First-principles data

Q: What does HISS give for BaYSe₂F (P4/mmm)?
A: The computed E_g^dir is 3.071 eV.

Task: estimate the HSE06+D3(BJ) result for Hf₂SnS₂Se₄ (P3m1) (+3% (0001) biaxial strain).
Answer: computed E_g^dir 2.032 eV, energy difference ΔE with respect to the unstrained lattice 19.66 meV atom⁻¹ and half-trace of the in-plane stress tensor (compression negative) 4.375 GPa

Q: What does CAM-B3LYP give for Rb₂TiBr₄I₂ (C2/m)?
A: The computed E_g^dir is 5.239 eV.

Q: What does GGA-PBEsol give for monoclinic tungsten(VI) oxide (P2₁/c) (P = 5 GPa)?
A: The computed E_g^dir is 2.041 eV.
Experimentally, WO3 (P21/c) at ambient pressure has a smallest direct gap of 3.5 eV (direct optical gap, photoelectrochemical).

Q: What does evGW0@PBEsol give for chalcopyrite magnesium silicon nitride (P = 10 GPa)?
A: The computed E_g^dir is 5.153 eV.
Experiment gives MgSiN2 (Pna21) a smallest direct gap of 6.35 eV (film, optical transmittance).

Q: What does r2SCAN+D3(BJ)-ATM give for ScNbO₄ (scandium niobate) (Pnc2) (lattice fixed to that of AlNbO₄)?
A: The computed E_g^dir is 3.646 eV.
In experiments on unstrained ScNbO4 (monoclinic wolframite-type, P2/c), the band gap is 4.8 eV (powder, UV-vis diffuse reflectance).

Q: What does HSE06 hybrid DFT give for Sc₂Se₃ (scandium(III) selenide) (Immm) (uniaxial strain ε = -0.5% along [010])?
A: The computed E_g^dir is 2.208 eV.
As measured, unstrained Sc2Se3 (Fddd) has a band gap of 2.13 eV.

Q: What does HSE06 hybrid DFT give for GaScInN₃ (Imm2)?
A: The computed E_g^dir is 2.663 eV.

Q: What does HSE06+D3 give for CaMgSbI (R3̄m)?
A: The computed E_g^dir is 2.766 eV.

Q: What does HSE06 hybrid DFT give for Al₂ZnGeO₆ (R3) (lattice fixed to that of Sc₂ZnGeO₆)?
A: The computed E_g^dir is 4.454 eV.

Q: What does HSE06 hybrid DFT give for InGa₃SbAs₃ (Amm2) (P = 0.5 GPa)?
A: The computed E_g^dir is 0.716 eV.

Q: What does DSH give for NaLi₅H₄At₂ (C222)?
A: The computed E_g^dir is 4.934 eV.